Formula & Symmetry & Case & Functional & Remark & Result & measured \\
\hline
SrCsCl$_3$ & Cmcm, no. 63 & +1.5% biaxial strain in the (100) plane & HSE06@PBE & - & calculated minimum vertical band gap 6.707 eV & - \\
ordered Al$_{0.25}$In$_{0.75}$N & Cm, no. 8 & -2.25% biaxial strain in the (010) plane, other dimensions held & LDA & - & effective mass of electrons 0.11 m₀ & - \\
NbYCa$_2$O$_6$ & Cc, no. 9 & - & r²SCAN & - & effective mass of electrons 3.08 m₀ & - \\
In4Al4P4Sb3As & R3m & -0.5% biaxial strain in the (0001) plane & PET-MAD-S 1.6 (machine-learned potential) & without LO-TO splitting & highest phonon wavenumber at q = 0 (without LO–TO splitting) 416 1/cm & - \\
ordered Zn$_{0.5}$Hg$_{0.5}$S$_{0.75}$Se$_{0.25}$ & Pmm2, no. 25 & +1.6% uniaxial strain along [100] & GGA-PBE & - & calculated minimum vertical band gap 0.242 eV & - \\
AlWN2 & P-3m1 & - & PET-OMat-S (machine-learned potential) & without LO-TO splitting & highest phonon wavenumber at q = 0 (without LO–TO splitting) 699 1/cm & - \\
Sn$_2$NiCu$_4$Ag & R3m, no. 160 & at 8 GPa & WC & - & volume per atom 13.7 Å3/atom & - \\
Zr$_3$Si$_3$N$_8$ & P$\bar{6}$, no. 174 & on the lattice of Ge3Si3N8 & r²SCAN & - & average nearest-neighbor distance 1.773 Å; average of the 4 shortest interatomic distances from the Zr site 2.026 Å & - \\
AgLaSTe & P2$_1$/c, no. 14 & -1.6% biaxial strain in the (010) plane & MACE-MPA-0 (machine-learned potential) & - & strain energy 3.647 meV atom⁻¹; avg. in-plane stress (+ = tension) -1.458 GPa & - \\
GaCl2 & Pnna & - & HSE06@PBE & - & calculated band-gap energy 4.58 eV & - \\
Rh & Fm-3m & - & GGA-PBEsol & - & aggregate shear-wave velocity V$_S$ 3.720 km/s; elastic-constant Debye temperature T$_D$ 516.5 K & transverse speed of sound = 3.47 km/s, Debye temperature = 480 K (low-temperature value) \\
NbCuLi$_2$O$_4$ & P$\bar{6}$m2, no. 187 & - & GGA-PBE & - & N(E) within ~0.2 eV of E$_F$ 0.286 states/eV per atom & - \\
Ba4Cu2O3Se3 & Cm & - & MACE-MPA-0 (machine-learned potential) & doubtful: it relaxed to a cell whose proportions differ from the given one's by over 8% & E$_f$ -1.61 eV/atom & - \\
TiB$_2$ & P6/mmm, no. 191 & at 16 GPa & MS2 & - & volume per atom 8.0 Å3/atom & TiB2 (P6/mmm) at ambient pressure: volume = 8.55 Å³/atom (diffraction) \\
Sc$_2$Ge$_2$Se$_5$ & P$\bar{3}$m1, no. 164 & - & LDA (VWN) & - & hole effective mass (harmonic mean over directions) 0.682 m₀ & - \\
Al$_5$Co$_2$ & P6$_3$/mmc, no. 194 & +1.5% biaxial strain in the (0001) plane & r²SCAN & - & volume per atom 13.7 Å3/atom & unstrained Al5Co2 (P63/mmc): volume = 13.67 Å³/atom (diffraction) \\
Al$_3$P$_2$As & P3m1, no. 156 & -3.6% uniaxial strain along [0001] & HSE06@PBE & - & calculated band-gap energy 1.92 eV & - \\
rock-salt ZrN & - & - & LDA & - & volume per atom 11.6 Å3/atom & volume = 11.99 Å³/atom (diffraction) \\
rock-salt TaN & - & - & rev-vdW-DF2 & - & volume per atom 10.7 Å3/atom & TaN (P6/mmm): volume = 11.28 Å³/atom (diffraction) \\
ordered Cd$_{0.2}$Zn$_{0.8}$S$_{0.8}$Se$_{0.2}$ & R3m, no. 160 & +1.5% biaxial strain in the (0001) plane, other dimensions held & GGA-PBEsol & - & average nearest-neighbor distance 2.368 Å; shortest bond length from S to its first coordination sphere 2.326 Å; first-shell S bond distance (max.) 2.532 Å & - \\
ordered Sn$_{0.25}$Si$_{0.25}$Ge$_{0.5}$ & P3m1, no. 156 & +1.5% biaxial strain in the (0001) plane, other dimensions held & GFN1-xTB (tight binding) & - & strain energy 4.455 meV atom⁻¹; avg. in-plane stress (+ = tension) 1.868 GPa & - \\
ordered Al$_{0.5}$In$_{0.5}$GaO$_3$ & R3, no. 146 & - & SevenNet-l3i5 (machine-learned potential) & - & elastic stiffness coefficient c$_{44}$ 74.95 GPa; isotropic Poisson ratio (VRH) 0.304; polycrystalline longitudinal elastic wave velocity v$_l$ 7.067 km/s; aggregate shear-wave velocity V$_S$ 3.753 km/s; elastic-constant Debye temperature T$_D$ 572.0 K & - \\
GaBN$_2$ & P$\bar{6}$m2, no. 187 & - & LDA & - & calculated band-gap energy 1.24 eV & - \\
Mo$_2$Nb & P$\bar{3}$m1, no. 164 & - & MACE-MPA-0 (machine-learned potential) & without LO-TO splitting & highest phonon wavenumber at q = 0 (without LO–TO splitting) 231 1/cm & - \\
Cs1 I4 In1 & Cmmm & - & GGA-PBEsol & - & hole effective mass (harmonic mean over directions) 2.272 m₀ & - \\
Ni$_3$PtSiGe$_3$ & Pm, no. 6 & - & PET-OMat-S (machine-learned potential) & - & E$_f$ -0.37 eV/atom & - \\
ZrCaNP & R3m, no. 160 & - & GGA-PBE & - & E$_f$ -1.27 eV/atom & - \\
Ga$_4$NPAs$_2$ & Amm2, no. 38 & Imm2 order with 50% unlike pairs & PW91 & doubtful & N(E) within ~0.4 eV of E$_F$ 0.102 states/eV per atom & - \\
CsAsF$_6$ & R$\bar{3}$, no. 148 & on the lattice of CsSbF6 & HSE06@PBE & - & calculated minimum vertical band gap 8.134 eV & - \\
Al$_3$B$_4$N$_7$ & Cm, no. 8 & at 8 GPa & HSE06@PBE & - & calculated band-gap energy 3.44 eV & - \\
ordered Ga$_{0.5}$Al$_{0.5}$Sb & P$\bar{4}$m2, no. 115 & - & GGA-PBE & - & volume per atom 30.1 Å3/atom & - \\
ZrPbSe$_3$ & P4mm, no. 99 & - & GGA-PBE & - & crystallographic density D$_x$ 5.630 g/cm³; average nearest-neighbor distance 2.651 Å; unit-cell parameter a 5.119 Å; cell parameter along the c axis 6.024 Å; mean distance between the Se site and its first-shell neighbors 2.639 Å & - \\